Simulation summary

[vdW-DF-cx] SnSe2 (#72): volume = 32 Å³ per atom; vs experimental value: SnSe2 (P-3m1): volume = 25.64 Å³/atom (diffraction)